DFT results

[HSE06] Zn2PCl (space group P3m1): computed band gap = 0.44 eV
[PET-OMat-S (machine-learned potential)] LiSbTe2 (space group Fd-3m): volume = 28.8 Å³ per atom
[GGA-PBE] Zr6CN5 (space group C2/m), +1% equibiaxial strain in (010): D(E) averaged from about 0.4 eV below to about 0.4 eV above E_F = 0.304 states/eV per atom, energy relative to the unstrained structure = 4.246 meV per atom, mean biaxial stress (tension positive) = 5.492 GPa
[MACE-MPA-0 (machine-learned potential)] Ti2CSi (space group R-3m), -0.75% equibiaxial strain in (10-10): energy relative to the unstrained structure = 1.145 meV per atom, mean biaxial stress (tension positive) = -1.878 GPa
[LDA] Ti4SeS7, sheet, uniaxial strain ε_xx = +1.5%, x ∥ shortest lattice vector (remark: doubtful: the cells may differ in a second way, such as a distortion that only some of them made, so their differences needn't come from the stated change): computed band gap = 0.00 eV
[HSE06@PBE] Ga8As7P (space group P3m1): computed E_g (direct) = 1.341 eV
[GGA-PBEsol] Mg2ZnO3 (space group P-3m1): computed band gap = 2.22 eV
[MACE-MPA-0 (machine-learned potential)] As2O5 (space group Fdd2), -1.2% equibiaxial strain in (100): volume = 16.6 Å³ per atom [measured: unstrained As2O5 (P212121): volume = 12.07 Å³/atom (diffraction)]
[GGA-PBEsol] SrFe2SnO6 (space group P4/mmm): D(E) averaged from about 0.2 eV below to about 0.2 eV above E_F = 0.317 states/eV per atom, spin polarisation in the vicinity of the Fermi level = -1.03 %, max. atomic spin moment m_s = 2.833 Bohr magnetons
[MACE-MPA-0 (machine-learned potential)] Ni5Ga3 (space group Cmmm): volume = 11.9 Å³ per atom [measured: volume = 11.92 Å³/atom (diffraction)]
[PW91] NaLi2F3 (space group P21/m): electron band mass = 0.74 m_e
[PET-OMat-S+D3(BJ) (machine-learned potential)] In4Ga2P3As3 (space group Cm): frequency of the lowest Γ-point optical mode (negative values denote imaginary frequencies) = 39.43 cm^-1
[GGA-PBE] Cd2BiCl (space group P-6m2): volume = 33.5 Å³ per atom
[GGA-PBEsol] BaPbZr2O6 (space group Cm), -1.5% equibiaxial strain in (100): energy relative to the unstrained structure = 5.867 meV per atom, mean biaxial stress (tension positive) = -4.274 GPa
[PBE+D3(BJ)] FeNbS4 (space group P-6m2), in the ferromagnetic phase: E_f = -0.78 eV/atom
[r²SCAN] BaCu2PAs (space group I4mm) (remark: doubtful: it includes the strain energy of another functional's geometry): E_f = -0.60 eV/atom
[PET-OMat-S (machine-learned potential)] WMoO6 (space group P21): volume = 14.2 Å³ per atom
[LDA] BiSeBr (space group Pnma), +1.6% uniaxial strain parallel to [100]: volume = 28.4 Å³ per atom
[GGA-PBE] Hf5Zr2N7 (space group C2/m): a-axis length = 14.04 angstrom, b-axis length = 3.212 angstrom, cell length c = 7.902 angstrom, mass per unit volume = 11.79 g/cm³, average nearest-neighbor distance = 2.256 angstrom, angle between the a and c axes of the conventional cell = 112.0 deg
[GGA-PBE] WCoNiSi6 (space group P3m1), at a pressure of 2.5 GPa: a-axis length = 3.703 angstrom, cell length c = 10.48 angstrom, mass per unit volume = 6.270 g/cm³, average nearest-neighbor distance = 2.314 angstrom, average W-site bond length (8 nearest neighbors) = 2.584 angstrom
[PET-OMat-S (machine-learned potential)] Ga3As2Sb (space group I-4m2): K_0 = 53 GPa
[LDA] HfTiO4 (space group I-4m2), +1.6% equibiaxial strain in (001): frequency of the lowest Γ-point optical mode (negative values denote imaginary frequencies) = -138.2 cm^-1
[GGA-PBE] BaHfS2 (space group R3m) (remark: doubtful: it includes the strain energy of another functional's geometry): E_f = -1.18 eV/atom
[GGA-PBEsol] Sr3TiRuO7 (space group I4mm): computed band gap = 0.00 eV
[LAK] In2GaAlO6 (space group Cm): electron band mass = 0.27 m_e
[LDA] BaPd2CSe (space group P4mm), +1% equibiaxial strain in (100): volume = 18.5 Å³ per atom
[LDA] trigonal Se: computed E_g (direct) = 0.394 eV [measured: smallest direct gap = 1.95 eV (at an unstated temperature)]
[GW (G₀W₀@PBEsol)] MoSTe (space group R3m), +1.2% equibiaxial strain in (0001): computed band gap = 0.62 eV
[GGA-PBE] Ga5P2As3 (space group I-4m2), +1% uniaxial strain along [100]: cell length c = 28.11 angstrom, mass per unit volume = 4.656 g/cm³, average nearest-neighbor distance = 2.442 angstrom, min. Ga–1NN distance = 2.409 angstrom, maximum first-shell bond length around gallium = 2.480 angstrom, mean transverse normal strain = -0.210 %
[rev-vdW-DF2] Na3BN2 (space group P21/c), +0.8% equibiaxial strain in (100): electron band mass = 0.45 m_e
[GGA-PBEsol] Pb2ZrTiO6 (space group I4/m), -1.5% biaxial strain in the (001) plane (remark: doubtful): electron band mass = 0.81 m_e
[revTPSS] Hf2Ta3C5 (space group R-3m): computed band gap = 0.00 eV